Computed values

Calculations on RuPdP in F-43m with BLYP yield a V/N of 15.6 Å3/atom.
With r2SCAN meta-GGA, we obtain for Ca2GeS3 in P-3m1, No. 164 a V/N of 22.3 Å3/atom.
With r2SCAN meta-GGA, we obtain for L12 TiPt3 in Pm-3m, No. 221 (-2% uniaxial strain parallel to [111]) a V/N of 14.9 Å3/atom. In experiments on unstrained TiPt3 (Pm-3m), the volume is 14.80 Å³/atom (diffraction).
Calculations on Ir3Ni2 in C2/m with HSE06 hybrid DFT yield a V/N of 12.6 Å3/atom.